Calculated properties

[r²SCAN] RbKTiCl6 (I-4), lattice parameters set to RbKZrCl6 values: computed min. direct gap = 2.532 eV
[r2SCAN+D4] GaAl4As2Sb3 (I-4m2), ε_biax = -1.5% in the (001) plane: computed min. direct gap = 1.288 eV
[HSE] Cd2Hg2S3Se (Pm), ε_biax = -2.25% in the (010) plane: computed min. direct gap = 1.025 eV, ΔE vs. the undeformed cell = 7.655 meV atom⁻¹, average in-plane stress (tensile positive) = -1.963 GPa
[HSEsol] ordered Si1.5Ge0.5C (Cmc21), +1% [100] uniaxial strain: computed min. direct gap = 2.121 eV
[LAK] AlBN2 (P3m1): computed min. direct gap = 2.647 eV
[GGA-PBEsol] Sc3IrO6 (R-3), ε_biax = -0.5% in the (0001) plane: computed min. direct gap = 2.046 eV
[HSE] Mg2Hg6S5Se3 (P3m1), +2.4% (11-20) biaxial strain, out-of-plane dimension fixed: computed min. direct gap = 0.287 eV
[DD-RSH-CAM] AgPbOBr (P4/nmm), at 2 GPa: computed min. direct gap = 2.066 eV
[r²SCAN] Cd4Be3S6Se (R3m): computed min. direct gap = 1.291 eV
[HSE] ZnV2O2F8 (C2/m), external pressure of 1 GPa: computed min. direct gap = 5.176 eV
[GGA-PBEsol] Ga2AlP3 (Cm), +1% biaxial strain in the (010) plane: computed min. direct gap = 1.418 eV
[HSE] Ag2TaNbO6 (R3): computed min. direct gap = 3.648 eV, directionally averaged hole effective mass (harmonic mean) = 1.728 mₑ
[HSE] InAlB2P4 (I-42m): computed min. direct gap = 1.315 eV, directionally averaged hole effective mass (harmonic mean) = 0.289 mₑ
[DFT-LDA] Ba3CaW2O6F8 (P1): computed min. direct gap = 3.825 eV
[LAK] NaAgBaFeV2O8 (P3m1), -1% biaxial strain in the (0001) plane (remark: doubtful: a missing or small moment may come from starting with too little spin, or none): computed min. direct gap = 1.800 eV
[evGW0@r2SCAN] KSbI4 (C2/m), +0.75% biaxial strain in the (100) plane: computed min. direct gap = 2.938 eV
[r²SCAN] CsIH6 (R-3m): computed min. direct gap = 2.021 eV
[HSE] V2CoIrSi2 (P-4m2), lattice parameters set to Nb2CoIrSi2 values: computed min. direct gap = 1.469 eV
[HSE06+D3] Hf2Sn3S2Se8 (P3m1), ε_biax = +4.5% in the (0001) plane: computed min. direct gap = 1.515 eV, ΔE vs. the undeformed cell = 41.53 meV atom⁻¹, average in-plane stress (tensile positive) = 5.349 GPa
[DD-r2SCANH] C4H6O2S2 (P-1), external pressure of 1.5 GPa: computed min. direct gap = 5.316 eV
[HSE06+D3] HfS3 (P21/m), +0.5% [010] uniaxial strain: computed min. direct gap = 2.017 eV, ΔE vs. the undeformed cell = 0.220 meV atom⁻¹, uniaxial stress (+ tensile, − compressive) = 0.777 GPa; vs experiment: HfS3 (monoclinic ZrSe3-type, P21/m): smallest direct gap = 2.3 eV (nanostructure, UV-vis-NIR absorption)
[HSE] ordered CdSe0.5S0.5 (Pmc21): computed min. direct gap = 1.814 eV, directionally averaged hole effective mass (harmonic mean) = 0.403 mₑ, median of the optical transition energies = 6.466 eV
[DFT-LDA] C4H10S (P1): computed min. direct gap = 3.642 eV
[HSE] GeSb2SeTe3 (Pm): computed min. direct gap = 0.580 eV
[HSE] In3Ga4P4As3 (R3m), -4.5% (0001) biaxial strain, out-of-plane dimension fixed: computed min. direct gap = 1.188 eV, ΔE vs. the undeformed cell = 48.14 meV atom⁻¹, average in-plane stress (tensile positive) = -8.609 GPa
[HSE] Cu2TiS2Te (Imm2): computed min. direct gap = 1.232 eV
[HSE] corundum-type In2S3: computed min. direct gap = 1.715 eV; vs experiment: In2S3 (β, I41/amd): smallest direct gap = 2.03 eV (300 K, optical)
[TASK] CF5NS2 (P-1), +2% (100) biaxial strain, out-of-plane dimension fixed: computed min. direct gap = 4.439 eV
[DD-r2SCANH] ilmenite-type MgGeO3, +0.5% [0001] uniaxial strain: computed min. direct gap = 7.642 eV; vs experiment: unstrained MgGeO3 (Pbca): optical gap = 5.68 eV (polycrystal, 295 K, diffuse reflectance)
[HSE] SrBiO3 (P21/c), +1.5% shear strain between [100] and [010]: computed min. direct gap = 2.223 eV, ΔE vs. the undeformed cell = 0.715 meV atom⁻¹, stress in shear = 0.990 GPa
[HSE] LiSeAsS (Cm): computed min. direct gap = 1.000 eV
[DD-r2SCANH] BeCaO2 (I-42d): computed min. direct gap = 8.204 eV